## fcc In, (001)-oriented surface, 14.4 Å film
DFT (PBE) results
work function: 3.92 eV
experiment: In (phase not stated): work function 4.12 eV (polycrystal or average over low-index faces)

## rhombohedral Ti₂O₃ in R3̄c, (0001)-oriented surface, 4.6 Å film
r2SCAN meta-GGA results
work function: 3.07 eV
experiment: Ti2O3 (R-3c): work function 3.9 eV (single crystal, (10-12) face, UHV cleaved)

## tetragonal SrLaCuO₄ in I4mm, (100)-oriented surface, 9.5 Å film
r2SCAN meta-GGA results
work function: 4.03 eV

## orthorhombic NaAuPb in Fmmm, (110)-oriented surface, 7.3 Å film
DFT (PBEsol) results
work function: 3.44 eV

## rhombohedral NbSiC₂ in R3m, (112̄0)-oriented surface, 9.6 Å film
DFT (PBEsol) results
work function: 4.00 eV

## Heusler LiPd2Ge in Fm-3m, (110) surface, 6.4 Å film
DFT-LDA results
work function: 4.30 eV

## monoclinic ZrSnS₂Se₂ in Pm, free-standing 2D crystal, 2 layers
optB86b-vdW results
remark: doubtful
work function: 6.15 eV

## orthorhombic ThPd in Pnma, (001)-oriented surface, 14.5 Å film
DFT (PBEsol) results
work function: 3.16 eV

## 1T-VTe2 in P-3m1, sheet, 1 layer
PBE+D3(BJ) results
work function: 4.49 eV
experiment: VTe2 (P-3m1): work function 4.7 eV (film, 1 layer, (001) face, 300 K, synchrotron photoemission)

## NiAgCu2 in P4mm, (110) surface, 7.6 Å film
r2SCAN meta-GGA results
work function: 4.59 eV

## hexagonal Be₂Cr in P6₃/mmc, (101̄0)-oriented surface, 3.6 Å film
DFT-LDA results
remark: doubtful
work function: 4.79 eV

## monoclinic CoNiSi₂ in P2₁, (100)-oriented surface, 13.2 Å film
DFT (PBE) results
work function: 4.92 eV

## SnMgTiTe4, sheet
DFT (PBE) results
remark: doubtful
work function: 4.83 eV

## rhombohedral AgAl in R3̄m, (112̄0)-oriented surface, 7.3 Å film
DFT (PBEsol) results
work function: 4.42 eV

## monoclinic ZrTi₄N₅ in C2/m, (100)-oriented surface, 13.1 Å film
BLYP results
work function: 3.22 eV

## trigonal AgCuAl in P3m1, (112̄0)-oriented surface, 7.0 Å film
revPBE+D3(BJ) results
work function: 4.15 eV

## L10 NiZn, (110)-oriented surface, 3.8 Å film
DFT (PBE) results
work function: 4.37 eV

## Pt6STe5 in Cm, (010) surface, 11.7 Å film
DFT (PBEsol) results
work function: 4.88 eV

## rhombohedral GeIn₂Te₄ in R3̄m, free-standing 2D crystal, 1 layer
r2SCAN+rVV10 results
work function: 5.33 eV

## tetragonal CuZr₂, (001)-oriented surface, 5.5 Å film
r2SCAN meta-GGA results
work function: 3.72 eV

## monoclinic PdTa₂S₃Se₃ in Cm, free-standing 2D crystal, 1 layer
r2SCAN meta-GGA results
remark: doubtful
work function: 5.38 eV

## Ti2CoCuSb2 in R3m, (11-20) surface, 8.4 Å film
r2SCAN meta-GGA results
work function: 4.45 eV

## orthorhombic Ta₂VC₃ in Immm, (010)-oriented surface, 10.9 Å film
r2SCAN meta-GGA results
work function: 3.79 eV

## orthorhombic TiMo in Cmmm, (010)-oriented surface, 11.6 Å film
DFT (PBEsol) results
work function: 4.70 eV